Q: What does r²SCAN+SOC give for Ge substituting for C in rock-salt ZrC (Fm-3m) (1 in 16)?
A: The density of states within about 0.4 eV of the Fermi energy is 0.148 states/eV per atom.

Q: What does MS-B86bl give for neutral Pd_{i} in tetragonal Ga4Au3PdY2 (P-4m2) (supercell size: 30 atoms)?
A: The density of states within about 0.4 eV of the Fermi energy is 0.432 states/eV per atom.

Task: estimate the MGGAC result for a 2D sheet of monoclinic In2TeSe (Cm) (number of layers: 4) (remark: doubtful).
Answer: ionisation energy 5.63 eV

Q: What does optB88-vdW give for orthorhombic RuTaSi(010) (Pnma) (slab thickness = 7.7 Å)?
A: The density of states within about 0.2 eV of the Fermi energy is 0.877 states/eV per atom.

Task: estimate the rev-vdW-DF2 result for a sheet of Janus SnSSe (P3m1) (1 layer) (remark: doubtful).
Answer: CBM depth below vacuum 5.63 eV

Q: What does r²SCAN give for Cd2Pt3Si (R-3m)?
A: The atomic volume is 16.7 A^3/atom.

Task: estimate the HSE result for a (11-20) film of YbHg2 (about 10 Å thick, with Ag for the outermost Hg).
Answer: electron work function 3.49 eV

Q: What does HLE17 give for rhombohedral cadmium titanium oxide?
A: The theoretical bandgap energy is 3.35 eV.
As measured, CdTiO3 (R-3) has a band gap of 4.0 eV (film, 151.04 nm, UV-Vis transmission).

Task: estimate the HSE result for a (001) film of Ti4CSb2 (about 14 Å thick (on the ordered crystal's own axes), with V for the outermost Ti).
Answer: density of states within about 0.2 eV of the Fermi energy 0.437 states/eV per atom, spin polarization ratio near the Fermi energy -6.40 % and largest atomic spin magnetic moment 1.880 μ_B

Task: estimate the GGA-PBEsol result for rhombohedral CrLaAs2 (R-3m).
Answer: formation energy -0.76 eV atom⁻¹

Q: What does r²SCAN give for neutral V_{W} (next to 3 Mo and 5 W) in monoclinic MoW4Ta (P2_1/m) (supercell size: 24 atoms)?
A: The density of states within about 0.4 eV of the Fermi energy is 0.570 states/eV per atom.

Q: What does r²SCAN give for neutral Sc_{Mg} in orthorhombic TiScMgS4 (Imma) (supercell size: 28 atoms)?
A: The avg. 1NN radial relaxation around the defect (+ outward, − inward) is 0.005 Å and the maximum atomic displacement in the host lattice is 0.072 Å.

Task: estimate the GGA-PBEsol result for Au3Ag7 (C2/m).
Answer: separation of the closest pair of atoms 2.860 Å

Task: estimate the GGA-PBEsol result for a (001) slab of Ag2Au5Pd2 (~8 Å thick, indexed on the ordered crystal's axes, outermost Au replaced by Zn).
Answer: nearest-neighbor distance averaged over all atoms 2.598 Å, separation of the outermost nuclei along the surface normal 6.334 Å and minimum distance d_min from a substitution site to any atom in the rest of the slab 2.492 Å

Task: estimate the HSE result for rhombohedral AlGa4As4Sb (R3m).
Answer: atomic volume 24.1 A^3/atom

Task: estimate the r²SCAN+SOC result for neutral V_{Al} (next to 10 Al, 1 Cu and 1 Mo) in triclinic Al10CuMo (P-1) (36-atom cell, μ_i = μ_i(pure element)) (remark: doubtful: it includes the strain energy of another functional's geometry).
Answer: energy of formation 0.43 eV

Q: What does r²SCAN give for hexagonal PtNbGe(11-20) (P-6m2) (slab thickness = 12.9 Å)?
A: The nearest-neighbor distance averaged over all atoms is 2.572 Å, the slab thickness d between the centres of the outermost atoms is 11.15 Å and the separation of the closest pair of atoms is 2.430 Å.

Task: estimate the MACE-MPA-0 (machine-learned potential) result for neutral V_{Mg} in tetragonal Zn2MgS3 (I-4m2) (30-atom cell, μ_i = μ_i(pure element)).
Answer: energy of formation 4.96 eV

Task: estimate the HSE06@PBE result for the (100) surface of stishovite (silicon dioxide) (P4_2/mnm) (slab thickness = 8.4 Å).
Answer: CBM depth below vacuum 3.27 eV
Experimentally, SiO2 (phase not stated) has an electron affinity of 0.9 eV.

Q: What does GGA-PBEsol give for neutral V_{Rh} in trigonal RhFe5 (P-3m1) (36-atom simulation cell, Fe-rich chemical potentials)?
A: The energy of formation is 2.45 eV.

Q: What does r²SCAN give for a neutral Ni vacancy in TiPd6Ni (P4/mmm) (32-atom cell) (remark: doubtful: the cells may be in different spin or electronic states, so their differences needn't come from the stated change)?
A: The total spin magnetic moment of the cell is 4.93 μ_B.

Task: estimate the r²SCAN result for Ga_{Cu} (site 1 of 2) in orthorhombic Cu4Au3Mn (Pmma) (1-in-16 replacement).
Answer: density of states within about 0.4 eV of the Fermi energy 0.326 states/eV per atom, spin polarization ratio near the Fermi energy -14.41 %, total spin magnetic moment of the cell 17.39 μ_B and largest atomic spin magnetic moment 4.217 μ_B

Q: What does HSE give for neutral O_{i} in tetragonal InZr2ScN (P4/mmm) (supercell size: 30 atoms)?
A: The density of states within about 0.4 eV of the Fermi energy is 0.458 states/eV per atom.

Q: What does GGA-PBEsol give for Li_{Hg} (site 2 of 2) in trigonal CdHgMgTe3 (P3m1) (1-in-6 replacement) (remark: doubtful)?
A: The total spin magnetic moment of the cell is 0.108 μ_B and the largest atomic spin magnetic moment is 0.016 μ_B.